First-principles data

crystal  space group  case  theory  volume [Å³ per atom]  expt.
SrTiO3  R3m  -  MACE-MPA-0 (machine-learned potential)  12.4  SrTiO3 (Pm-3m): volume 11.91 Å³/atom (diffraction)
KYS2  R-3m  +1.5% uniaxial strain along [11-20]  WC  25.3  unstrained KYS2 (R-3m): volume 25.54 Å³/atom (293 K, diffraction)